We ran PET-OMat-S (machine-learned potential) on CoMnB (Pnma) (remark: not the ground state) and found that its bulk modulus is 210 GPa.
We ran PET-OMat-S (machine-learned potential) on SrAs2O6 (P-31m) and found that its bulk modulus is 110 GPa.
When Zn4GeSiO8 (I-4) is calculated with MACE-MPA-0+D3(BJ) (machine-learned potential), the bulk modulus is 125 GPa.
When NiCo2Fe (Cmmm) is calculated with MACE-MPA-0 (machine-learned potential), the bulk modulus is 170 GPa.
We ran MACE-MPA-0 (machine-learned potential) on NiCo3Cu4 (P4/mmm) and found that its bulk modulus is 159 GPa.
We ran PET-OMAD-S (machine-learned potential) on VTaC2 (P4/mmm) and found that its bulk modulus is 298 GPa.
We ran GFN1-xTB (tight binding) on HfSi5N8 (I-4) (remark: doubtful: the cell is unstable against strain in DFT) and found that its bulk modulus is 189 GPa.
When Al2CuNi (R3m) is calculated with PET-OMat-S (machine-learned potential), the bulk modulus is 119 GPa.
We ran PET-OMat-S (machine-learned potential) on W3Ti2HfN6 (P3m1) and found that its bulk modulus is 310 GPa.
In experiments on WB2 (P63/mmc), the bulk modulus is 349 GPa (powder, ultrasonic). We ran LDA on AlB2-type WB2 (P6/mmm) and found that its bulk modulus is 355 GPa.
We ran PET-OMAD-S (machine-learned potential) on HgCdSeTe (P3m1) and found that its bulk modulus is 45 GPa.
Experiment gives HfO2 (PbCl2 type, Pnma) a bulk modulus of 340 GPa. When rutile HfO2 (P42/mnm) is calculated with r2SCAN, the bulk modulus is 236 GPa.
When Zn2PdLi (Fm-3m) (5 GPa) is calculated with r2SCAN, the bulk modulus is 124 GPa.
We ran PBE on Sn2GeSiO8 (Cmm2) and found that its bulk modulus is 194 GPa.
When NiAgCo6 (P-6m2) is calculated with PET-OMat-S (machine-learned potential), the bulk modulus is 170 GPa.
When Ir3Ti2Li3B (R3m) is calculated with PET-OMat-S (machine-learned potential), the bulk modulus is 141 GPa.
We ran MACE-MPA-0 (machine-learned potential) on Zr2TiSiO8 (Cmmm) and found that its bulk modulus is 208 GPa.
We ran PET-OMat-S (machine-learned potential) on Pb2SeTe (R-3m) and found that its bulk modulus is 45 GPa.
Experiment gives In (fct, I4/mmm) a bulk modulus of 41.1 GPa. When In (Fm-3m) is calculated with LDA, the bulk modulus is 51 GPa.
We ran PET-OMat-S (machine-learned potential) on Ni2PtNbSi4 (Pm) and found that its bulk modulus is 158 GPa.
We ran PBE on Sn2GeS3 (P-3m1) and found that its bulk modulus is 56 GPa.
We ran GFN1-xTB (tight binding) on B2NP (P-6m2) (remark: doubtful: it relaxed to a cell whose proportions differ from the given one's by over 8%) and found that its bulk modulus is 107 GPa.
We ran MEAM (force field) on MnFeNi (Fmm2) and found that its bulk modulus is 161 GPa.
We ran PBEsol+D3(BJ) on HgZn2SeTe2 (P3m1) and found that its bulk modulus is 58 GPa.
We ran SevenNet-l3i5 (machine-learned potential) on Ge7C (P-43m) and found that its bulk modulus is 62 GPa.
As measured, unstrained BaS (6-coordinated) has a bulk modulus of 55.1 GPa. When BaS (Fm-3m) (lattice parameters set to PbS values) is calculated with PBE, the bulk modulus is 96 GPa.
We ran SevenNet-l3i5 (machine-learned potential) on MoTaN2 (P3m1) and found that its bulk modulus is 302 GPa.
In the lab, unstrained RbCl (phase not stated) shows a bulk modulus of 16.2 GPa (298 K, adiabatic). We ran r²SCAN+D3(BJ) on RbCl (Fm-3m) (on the lattice of KCl) and found that its bulk modulus is 39 GPa.
When Ga3PAs2 (P3m1) (lattice parameters set to In3PAs2 values) is calculated with PBE, the bulk modulus is 17 GPa.
In experiments on InN (P63mc), the bulk modulus is 125.5 GPa (wurtzite, X-ray diffraction). When wurtzite InN is calculated with PBE, the bulk modulus is 124 GPa.
Measurements on Au (Fm-3m) find a bulk modulus of 171 GPa. We ran TPSS on Au (Fm-3m) and found that its bulk modulus is 166 GPa.
We ran PET-OMat-S (machine-learned potential) on PdNi3GeSi3 (Pm) and found that its bulk modulus is 147 GPa.